DFT results

formula & space group & case & method & remark & volume [Å³ per atom] & observed \\
\hline
orthorhombic Mg$_{4}$H$_{7}$F & Amm2 & - & PET-MAD-S 1.6 (machine-learned potential) & - & 10.2 & - \\
cubic ScTi$_{3}$N$_{4}$ & Pm$\bar{3}$m & -1% isotropic strain within the (001) plane & PET-OMAD-S (machine-learned potential) & - & 9.5 & - \\
tetragonal Ba$_{2}$TiZrO$_{6}$ & P4/mmm & -1% strain applied along the [100] axis & r2SCAN meta-GGA & - & 13.7 & - \\
Pb2SnSe3 & I4/mmm & at 4 GPa & DFT (PBEsol) & - & 26.0 & - \\
orthorhombic Cu$_{3}$PAs & Pmm2 & - & DFT (PBE) & - & 16.9 & - \\
hexagonal TaMoSe$_{4}$ & P$\bar{6}$m2 & - & PBE+D3(BJ) & - & 20.5 & - \\
tetragonal YTi$_{2}$Si$_{2}$Sb & P4mm & P = 2 GPa & DFT-LDA & - & 18.7 & - \\
orthorhombic NiFe & Fmmm & +1% strain applied along the [100] axis & SevenNet-0 (machine-learned potential) & - & 11.3 & unstrained NiFe (P4/mmm): volume = 11.49 Å³/atom (diffraction) \\
Sn2GeSiO8 & Pmmm & +1% biaxial strain in the (100) plane & MACE-MPA-0 (machine-learned potential) & - & 11.0 & - \\
Zn2HfSnO6 & R3 & +0.8% biaxial strain in the (11-20) plane & DFT (PBE) & - & 12.0 & - \\
rhombohedral Cs$_{2}$LiScCl$_{6}$ & R$\bar{3}$m & - & DFT (PBE) & - & 29.3 & volume = 27.66 Å³/atom (diffraction) \\
tetragonal Sn$_{3}$S$_{2}$Se & I4/mmm & - & SevenNet-0 (machine-learned potential) & - & 26.0 & - \\
orthorhombic TiTaO$_{4}$ & Cmmm & - & MACE-MPA-0 (machine-learned potential) & - & 11.4 & - \\
tetragonal CaCuS$_{2}$ & P4/mmm & - & DFT (PBE) & - & 20.1 & - \\
InBAsSb & Pmm2 & - & DFT (PBEsol) & - & 22.7 & - \\
In2Ga3Sb5 & Imm2 & -2.4% uniaxial strain along [100] & PET-MAD-S 1.6 (machine-learned potential) & - & 30.9 & - \\
orthorhombic TaNiAs & Pnma & - & DFT (PBE) & - & 14.3 & - \\
BaSn2PAs & P4mm & at 3 GPa & DFT (PBEsol) & - & 30.7 & - \\
ZrTiS4 & I-4m2 & -1% biaxial strain in the (110) plane & PET-OMat-S (machine-learned potential) & - & 22.4 & - \\
PbSrZr2O6 & P4/mmm & - & BLYP & - & 15.0 & - \\
ScNaH2F2 & R3m & - & vdW-DF-cx & - & 11.9 & - \\
hexagonal MnS & P6$_{3}$/mmc & P = 10 GPa & DFT (PBEsol) & doubtful & 12.0 & MnS (F-43m) at ambient pressure: volume = 21.95 Å³/atom (diffraction) \\
In4NPAs2 & R3m & - & DFT-LDA & - & 23.6 & - \\
monoclinic Ti$_{4}$S$_{7}$Te & Pm & +1% isotropic strain within the (001) plane & PBE+D3(BJ) & - & 19.6 & - \\
tetragonal TaVO$_{5}$ & I4mm & - & PET-MAD-S 1.6 (machine-learned potential) & - & 16.9 & TaVO5 (Pnma): volume = 16.19 Å³/atom (diffraction) \\
α-BiFeO$_{3}$ & - & -0.75% isotropic strain within the (0001) plane & DFT (PBEsol) & - & 12.0 & unstrained BiFeO3 (R3c): volume = 12.46 Å³/atom (298 K, diffraction) \\
CaCu5-type LaNi5 & P6/mmm & at 8 GPa & SevenNet-l3i5 (machine-learned potential) & - & 13.5 & LaNi5 (P6/mmm) at ambient pressure: volume = 14.42 Å³/atom (diffraction) \\
rhombohedral ZnIn$_{2}$SiO$_{6}$ & R$\bar{3}$ & - & PET-MAD-S 1.6 (machine-learned potential) & - & 10.4 & - \\
orthorhombic GeTeO$_{4}$ & Cmmm & P = 15 GPa & DFT (PBEsol) & - & 11.1 & - \\
rock-salt LaTe & Fm-3m & -1.5% biaxial strain in the (110) plane & DFT (PBEsol) & - & 32.1 & unstrained LaTe (Fm-3m): volume = 33.11 Å³/atom (diffraction) \\
orthorhombic PbSe & Cmcm & - & DFT-LDA & - & 26.5 & PbSe (Fm-3m): volume = 28.71 Å³/atom (diffraction) \\
Zn5Se2Te3 & I-4m2 & -1.5% uniaxial strain along [001] & DFT-LDA & - & 25.4 & - \\